Q: What does PBE give for ordered Ni<sub>3</sub>Ge<sub>0.5</sub>Si<sub>0.5</sub> in #123 ((001) biaxial strain, ε<sub>∥</sub> = -3%, ε<sub>⊥</sub> = 0) (remark: doubtful)?
A: The density of states within about 0.2 eV of the Fermi level is 0.453 states/eV per atom.

Task: estimate the LDA result for Al3Au in Pm-3m.
Answer: density of states within about 0.2 eV of the Fermi level 0.355 states/eV per atom and mean Fermi velocity 12.59 10⁵ m/s

Q: What does PBEsol give for Au<sub>2</sub>CaSi<sub>2</sub> in #139?
A: The density of states within about 0.2 eV of the Fermi level is 0.280 states/eV per atom, the Drude plasma energy (mean over directions) is 5.633 eV, the Drude plasma energy (in the basal plane) is 5.398 eV, the Drude plasma energy (along c) is 6.076 eV, the resistivity times mean free path, ρλ (mean over directions) is 14.61 10⁻¹⁶ Ω m² and the resistivity times mean free path, ρλ (in the basal plane) is 15.90 10⁻¹⁶ Ω m².

Q: What does LDA give for C<sub>2</sub>SiV in #186 (-2.25% axial strain in the [1-100] direction)?
A: The density of states within about 0.2 eV of the Fermi level is 0.516 states/eV per atom.

Q: What does PBEsol+D3 give for Ag<sub>5</sub>CuSn<sub>2</sub> in #25?
A: The density of states within about 0.2 eV of the Fermi level is 0.280 states/eV per atom.

Q: What does SCAN give for CoNiPdSi<sub>6</sub> in #44 (uniaxially strained by +1.6% along [010], zero transverse strain)?
A: The density of states within about 0.2 eV of the Fermi level is 0.158 states/eV per atom.

Task: estimate the PBEsol result for V2AlC MAX phase in P63/mmc (+1% biaxial strain in the (0001) plane).
Answer: density of states within about 0.2 eV of the Fermi level 0.559 states/eV per atom, energy relative to the unstrained cell 2.246 meV/atom and mean in-plane stress, positive in tension 3.524 GPa

Q: What does WC give for InLi<sub>3</sub> in #225 (in the Li<sub>3</sub>Cd lattice)?
A: The density of states within about 0.2 eV of the Fermi level is 0.392 states/eV per atom and the mean Fermi velocity is 8.546 10⁵ m/s.

Task: estimate the PBE result for N<sub>5</sub>Ta<sub>2</sub>W<sub>3</sub> in #187 ((0001) biaxial strain, ε<sub>∥</sub> = +2.4%, ε<sub>⊥</sub> = 0).
Answer: density of states within about 0.2 eV of the Fermi level 0.394 states/eV per atom, energy relative to the unstrained cell 29.07 meV/atom and mean in-plane stress, positive in tension 17.44 GPa

Task: estimate the LDA result for manganese aluminum boride MAB phase in #65 (+1% axial strain in the [100] direction).
Answer: density of states within about 0.2 eV of the Fermi level 0.621 states/eV per atom, spin polarisation near the Fermi level 18.64 % and largest spin moment on one atom 0.299 μB
Experimentally, unstrained Mn2AlB2 (Cmmm) has an ordered moment of 0.71 μB (for Mn, 1.6 K, neutron powder diffraction).

Task: estimate the PBEsol result for CoNi3GeSi3 in Pm (on the lattice of CoPt3GeSi3).
Answer: density of states within about 0.2 eV of the Fermi level 0.390 states/eV per atom

Q: What does revPBE give for ScTaVZr in #25 (ε<sub>biax</sub> = +2.25% in the (001) plane)?
A: The density of states within about 0.2 eV of the Fermi level is 1.166 states/eV per atom and the mean Fermi velocity is 2.992 10⁵ m/s.

Q: What does r²SCAN+rVV10 give for AlLa<sub>2</sub>O<sub>6</sub>Ru in #123?
A: The density of states within about 0.2 eV of the Fermi level is 0.351 states/eV per atom.

Task: estimate the AM05 result for TaNbC2 in R-3m (at 3 GPa).
Answer: density of states within about 0.2 eV of the Fermi level 0.330 states/eV per atom and mean Fermi velocity 7.554 10⁵ m/s

Q: What does PW91 give for ordered Hf<sub>0.5</sub>Zr<sub>0.5</sub>N in #187?
A: The density of states within about 0.2 eV of the Fermi level is 0.270 states/eV per atom.

Task: estimate the rev-vdW-DF2 result for SrCu2Sb2 in P4/nmm (+0.5% biaxial strain in the (001) plane).
Answer: density of states within about 0.2 eV of the Fermi level 0.325 states/eV per atom, energy relative to the unstrained cell 0.376 meV/atom and mean in-plane stress, positive in tension 0.406 GPa

Task: estimate the SCAN result for Ta6GaPb in Pm-3.
Answer: density of states within about 0.2 eV of the Fermi level 1.285 states/eV per atom

Q: What does r²SCAN give for B2 ScAg in Pm-3m?
A: The density of states within about 0.2 eV of the Fermi level is 0.704 states/eV per atom, the mean Fermi velocity is 5.282 10⁵ m/s, the shear modulus (Hill average) is 36.50 GPa, the Young's modulus (Hill average) is 96.37 GPa, the elastic constant C11 is 121.3 GPa and the elastic constant C12 is 73.35 GPa.

Q: What does PBE give for PtS<sub>4</sub>Ta in #10?
A: The density of states within about 0.2 eV of the Fermi level is 0.557 states/eV per atom.

Task: estimate the PBEsol result for MoNbS<sub>4</sub> in #187.
Answer: density of states within about 0.2 eV of the Fermi level 0.427 states/eV per atom

Task: estimate the TPSS result for CoNiPt<sub>2</sub>Si<sub>4</sub> in #6 (ε<sub>biax</sub> = -1% in the (010) plane) (remark: doubtful: the average over energy may be far from the value at the Fermi level itself, and can even change the other way).
Answer: density of states within about 0.2 eV of the Fermi level 0.296 states/eV per atom

Task: estimate the PBEsol result for SnPb4Se5 in I-4m2 (on the lattice of ZnPb4Se5).
Answer: density of states within about 0.2 eV of the Fermi level 0.213 states/eV per atom

Task: estimate the PBEsol result for C<sub>4</sub>Mo<sub>2</sub>TaW in #187.
Answer: density of states within about 0.2 eV of the Fermi level 0.303 states/eV per atom

Task: estimate the PBE+D3(BJ) result for Cu2Al3 in Immm (+0.8% uniaxial strain along [100]).
Answer: density of states within about 0.2 eV of the Fermi level 0.349 states/eV per atom

Task: estimate the r²SCAN+rVV10 result for ordered Mo<sub>0.875</sub>W<sub>0.125</sub> in #229 (uniaxially strained by -3% along [001], zero transverse strain) (remark: doubtful).
Answer: density of states within about 0.2 eV of the Fermi level 0.494 states/eV per atom

Q: What does PBE give for Al<sub>2</sub>CuNi in #123 (ε<sub>biax</sub> = +3% in the (001) plane)?
A: The density of states within about 0.2 eV of the Fermi level is 0.264 states/eV per atom, the mean Fermi velocity is 8.766 10⁵ m/s, the energy relative to the unstrained cell is 9.243 meV/atom and the mean in-plane stress, positive in tension is 3.774 GPa.

Task: estimate the PBE result for ordered Sn<sub>0.5</sub>Ge<sub>0.5</sub> in #119 (ε<sub>biax</sub> = +0.5% in the (110) plane).
Answer: density of states within about 0.2 eV of the Fermi level 0.459 states/eV per atom, mean Fermi velocity 12.05 10⁵ m/s, energy relative to the unstrained cell 0.366 meV/atom and mean in-plane stress, positive in tension 0.546 GPa

Q: What does LDA give for lanthanum hexaboride in #221 (pressurized to 10 GPa)?
A: The density of states within about 0.2 eV of the Fermi level is 0.121 states/eV per atom.

Q: What does PBE give for MgSnO2 in P-6m2 (on the lattice of MgZnO2)?
A: The density of states within about 0.2 eV of the Fermi level is 0.178 states/eV per atom, the mean Fermi velocity is 4.021 10⁵ m/s, the elastic constant C11 is 222.8 GPa, the elastic constant C12 is 474.4 GPa, the elastic constant C13 is 145.2 GPa and the elastic constant C33 is 501.8 GPa.

Task: estimate the r²SCAN result for SrPbRu2O6 in I-42m.
Answer: density of states within about 0.2 eV of the Fermi level 0.285 states/eV per atom, spin polarisation near the Fermi level -76.25 % and largest spin moment on one atom 1.424 μB

Task: estimate the PBEsol result for BrCu<sub>2</sub>Sb in #156.
Answer: density of states within about 0.2 eV of the Fermi level 0.233 states/eV per atom

Q: What does PBE give for HfZr2Ti2N5 in Immm (+1% biaxial strain in the (001) plane)?
A: The density of states within about 0.2 eV of the Fermi level is 0.388 states/eV per atom.